First-principles data

Within HSEsol, α-Si3N4 (P31c) (+3% biaxial strain in the (11-20) plane) is found to have a calculated band-gap energy of 6.0 eV. In experiments on unstrained Si3N4 (P31c), the optical gap is 5.6 eV (powder, diffuse reflectance edge). Within HSEsol+SOC, WCrMo (Fmm2) is found to have a calculated band-gap energy of 0.0 eV. Within HISS+SOC, Ca6S6Se2Zr (Fm-3m) is found to have a calculated band-gap energy of 3.5 eV. Sc2Te4Zr (Cmmm) was studied in HSE12, where its calculated band-gap energy equals 0.0 eV. AlNbO4 (aluminium niobate) (Pnc2) (uniaxial strain ∥ [100]: +2.4%, transverse dimensions constant) was studied in DFT-HSE06, where its calculated band-gap energy equals 4.7 eV. Within optB88-vdW, MgAu2F8 (C2/m) (-4.5% biaxial strain in the (001) plane, other dimensions held) is found to have a calculated band-gap energy of 1.8 eV. Ba3In2O6 (I4/mmm) (+3% shear strain between [110] and [001]) was studied in DFT-r2SCAN, where its calculated band-gap energy equals 1.4 eV. Measurements on unstrained Ba3In2O6 (tetragonal, I4/mmm) find a band gap of 2.8 eV (powder). NbTiMn4 (F-43m) was studied in DFT (LDA), where its calculated band-gap energy equals 0.0 eV.